Calculated properties

GaB2N2As in P3m1, at 2.5 GPa by GGA-PBE → V/N 10.5 Å³/atom
Ga₄K₄SSe₇ in P3m1, no. 156, under 2 GPa by PBE+D3 → N(E) within ~0.4 eV of EF 0.812 states/eV per atom
InGa2Al2N5 in Cm, +2.4% uniaxial strain along [001] by GGA-PBEsol (remark: doubtful) → direction-averaged hole mass mh (harmonic mean) 0.916 m₀
Al₃Mo₅ in I4/mcm, no. 140 by PET-OMat-S (machine-learned potential) → lowest optical-branch frequency at the BZ center (negative for an imaginary mode) 69.25 1/cm
GaIn₃Te₂Se₂ in P3m1, no. 156, under biaxial strain of +1% in the (0001) plane by PET-OMAD-S+D3(BJ) (machine-learned potential) → V/N 29.1 Å³/atom
TiZrBi2Br2, sheet by vdW-DF-cx (remark: doubtful) → N(E) within ~0.2 eV of EF 0.561 states/eV per atom
MgZnF4 in P-421m by HSE06 → calculated energy band gap 7.10 eV
ZrSSe, two-dimensional (2D) nanosheet, strained +0.8% along both in-plane axes by GFN1-xTB (tight binding) → direction-averaged hole mass mh (harmonic mean) 0.503 m₀, strain energy Es 1.087 meV atom⁻¹, mean in-plane stress (σxx + σyy)/2 (negative in compression) 0.504 N/m
YLuAl2O6 in P-3m1, -0.8% biaxial strain in the (10-10) plane by mBJ → direction-averaged hole mass mh (harmonic mean) 1.775 m₀
Cd6S3Se2Te in P4/mmm, at 8 GPa by GGA-PBE → volumetric change -9.611 %
GaAlBSb3 in P3m1 by PET-MAD-S 1.6 (machine-learned potential) → Hill-averaged shear modulus GH 36.67 GPa, Young's modulus (Voigt–Reuss–Hill average) 91.40 GPa, c11 106.3 GPa, c12 35.36 GPa, c13 28.02 GPa, c33 149.0 GPa
In₂PAs in P3m1, no. 156 by r²SCAN → calculated minimum direct band gap 0.448 eV
AgNi in P6̄m2, no. 187 by LDA (remark: doubtful) → net magnetization 0.09 μB per atom
SiO2 in Ima2, -0.8% biaxial strain in the (001) plane by PET-MAD-S 1.6 (machine-learned potential) → strain energy Es 0.809 meV atom⁻¹, half-trace of the in-plane stress tensor (compression negative) -0.929 GPa
SnMgO₂ in Imma, no. 74, +1% uniaxial deformation along [010] by SevenNet-l3i5+D3(BJ) (machine-learned potential) → V/N 16.7 Å³/atom
PbZrBa₂O₆ in Fm3̄m, no. 225, under biaxial strain of +0.75% in the (111) plane by r²SCAN (remark: doubtful) → direction-averaged hole mass mh (harmonic mean) 1.313 m₀
rhombohedral Sb in R-3m, +2% biaxial strain in the (0001) plane, other dimensions held by SevenNet-0 (machine-learned potential) → strain energy Es 6.371 meV atom⁻¹, half-trace of the in-plane stress tensor (compression negative) 1.487 GPa
AlB₂As₃ in Amm2, no. 38 by PBE+D3(BJ) → V/N 19.8 Å³/atom
Ag in C2/m, no. 12, under biaxial strain of +2.4% in the (001) plane by LDA → N(E) within ~0.2 eV of EF 0.258 states/eV per atom, average Fermi velocity 14.38 10⁵ m/s, strain energy Es 5.066 meV atom⁻¹, half-trace of the in-plane stress tensor (compression negative) 1.637 GPa
Ta₂LaRbO₇ in P4/mmm, no. 123, under biaxial strain of +1% in the (110) plane by PET-OMAD-S (machine-learned potential) → strain energy Es 1.253 meV atom⁻¹, half-trace of the in-plane stress tensor (compression negative) 1.253 GPa
NiPtFeMn in Pmmm, no. 47 by SevenNet-l3i5 (machine-learned potential) → bulk modulus 157 GPa
NiAs₂ in C2/c, no. 15, +2% uniaxial deformation along [001] by GGA-PBEsol → strain energy Es 5.531 meV atom⁻¹, axial stress under uniaxial loading (tensile positive) 5.183 GPa
β-TiPt by GGA-PBEsol → V/N 15.5 Å³/atom; vs experiment: volume = 16.26 Å³/atom (diffraction)
TaNbP2 in Pmm2, +1.6% uniaxial strain along [010], other dimensions held by GGA-PBE (remark: doubtful) → average Fermi velocity 3.273 10⁵ m/s